Calculated properties

MgAgAlSe3 in Cm by r²SCAN -> mean electron effective mass 0.19 m_e
hexagonal ZrO in P-62m, biaxially strained by +0.5% in the (0001) plane by MGGAC -> density of states within about 0.2 eV of the Fermi level 0.024 states/eV per atom
Ta4IrCu3 in Pmmm by PBEsol -> elastic Debye temperature 281.8 K
Ge2N2O in Cmc21, -0.75% uniaxial strain along [100] by HSE06 -> volume 13.8 Å³/atom; vs lab value: unstrained Ge2N2O (Cmc21): volume 13.68 Å³/atom (diffraction)
C2H6Zn in P21/c by LDA -> lowest optical phonon at the zone centre (negative if imaginary) 32.81 cm⁻¹
ZrV2WN2 in P21/m by r²SCAN -> volume 11.8 Å³/atom
roquesite (CuInS2) by PBEsol -> bulk modulus 76 GPa; vs lab value: bulk modulus 75 GPa
C5H8Te3 in C2/c by r²SCAN+D3(BJ) -> hole mass (harmonic mean over directions) 1.237 m_e
NbNi5 in F-43m by TM -> formation energy -0.20 eV/atom
C6H8N10O10 in P-1, at a pressure of 6 GPa by HSE06+D3 -> calculated band gap 3.25 eV
TaSiC2 in P3m1 by PET-MAD-S 1.6 (machine-learned potential) -> formation energy -0.07 eV/atom
ZrTeF2 in Pmmn by PBEsol -> calculated smallest direct gap 0.379 eV
Hg2Be2SeTe3 in P3m1 by HSE06 -> calculated band gap 0.45 eV
TlGaF6 in R-3, biaxially strained by -1.5% in the (0001) plane by WC -> calculated smallest direct gap 3.037 eV
TiGe in P-6m2, in the SnGe lattice by rSCAN -> net magnetic moment 0.64 μB/atom
CO2 in R-3c, at a pressure of 4 GPa by HSE06+D3 -> calculated band gap 8.69 eV
Sn5SSe3Te in I4mm, uniaxial strain ∥ [001]: +2% by HSE06 -> calculated smallest direct gap 0.322 eV, energy relative to the unstrained cell 2.370 meV/atom, uniaxial stress, positive in tension 1.290 GPa
C9H5F3MoO3 in P1, at a pressure of 2 GPa by rVV10 (remark: without LO-TO splitting) -> highest zone-center phonon frequency 3219 cm-1; vs lab value: C9H5F3MoO3 (P1) at ambient pressure: highest zone-centre phonon 3126 cm⁻¹ (ATR infrared spectroscopy)
Cd2Hg2STe3 in P3m1, +0.5% biaxial strain in the (0001) plane by rMS-RPBEl -> volume 33.7 Å³/atom
MoRu5 in Cmmm, at a pressure of 1.5 GPa by PBEsol -> density of states within about 0.2 eV of the Fermi level 1.079 states/eV per atom
Ti3Fe2Pt in P4/mmm by PBEsol (remark: without LO-TO splitting) -> highest zone-center phonon frequency 336 cm-1
BiS2 in C2/m, at a pressure of 4 GPa by r²SCAN -> volume 22.5 Å³/atom
HfTiAl in P63/mmc by PBEsol -> volume 17.8 Å³/atom
In3Ga4AlAs8 in Pm, biaxially strained by +1% in the (010) plane by CAM-B3LYP -> calculated smallest direct gap 2.840 eV